Task: estimate the PET-OMat-S (machine-learned potential) result for ZrNb2C (Cmmm).
Answer: mean atomic volume 16.5 A^3/atom

Task: estimate the PBEsol result for SrLa2 (I4/mmm).
Answer: mean atomic volume 38.9 A^3/atom

Task: estimate the PET-OMat-S (machine-learned potential) result for Ba2Zn4Al2SiGe (Amm2).
Answer: mean atomic volume 22.3 A^3/atom

Task: estimate the SCAN result for ordered In0.5Al0.5Sn (P4/mmm).
Answer: mean atomic volume 24.7 A^3/atom

Task: estimate the PBEsol result for hexagonal CdSe (0.5 GPa).
Answer: mean atomic volume 27.9 A^3/atom
In the lab, CdSe (P63mc) at ambient pressure shows a volume of 28.05 Å³/atom (diffraction).

Task: estimate the PET-MAD-S 1.6+D3(BJ) (machine-learned potential) result for TeSe2 (C2/m).
Answer: mean atomic volume 27.6 A^3/atom

Task: estimate the r2SCAN result for In5Ga2Sb3As4 (R3m).
Answer: mean atomic volume 29.6 A^3/atom

Q: What does WC give for SrAl2Te4 (I422) (-0.75% biaxial strain parallel to (001))?
A: The mean atomic volume is 31.9 A^3/atom.